## BaCaIr₂Ge₆ [Amm2]
DFT-r2SCAN results
lattice constant a: 6.366 Å
lattice constant b: 6.342 Å
lattice constant c: 10.10 Å
density: 8.123 g/cm³
mean distance to the nearest neighbour: 2.611 Å
shortest distance from Ca to its first shell of neighbours: 3.282 Å

## rock-salt yttrium monoantimonide [Fm-3m]
DFT-r2SCAN results
lattice constant a: 6.209 Å
density: 5.847 g/cm³
mean distance to the nearest neighbour: 3.104 Å
mean distance from Y to its 6 nearest neighbours: 3.104 Å
measured: a = 6.163 Å (rock salt, powder XRD refinement), density = 5.97 g/cm³ (cubic)

## gallium sesquitelluride (Ga₂Te₃) [I4₁md]
DFT-r2SCAN results
lattice constant a: 7.747 Å
lattice constant c: 11.91 Å
density: 4.853 g/cm³
mean distance to the nearest neighbour: 2.603 Å
shortest distance from Te to its first shell of neighbours: 2.584 Å
longest distance from Te to its first shell of neighbours: 2.683 Å
measured: Ga2Te3 (zinc blende, F-43m): density = 5.57 g/cm³

## Si₂SnGe [Cc], +1% [001] uniaxial strain
DFT-HSE06 results
lattice constant a: 8.181 Å
lattice constant b: 8.152 Å
lattice constant c: 7.097 Å
density: 4.268 g/cm³
mean distance to the nearest neighbour: 2.437 Å
shortest distance from Ge to its first shell of neighbours: 2.415 Å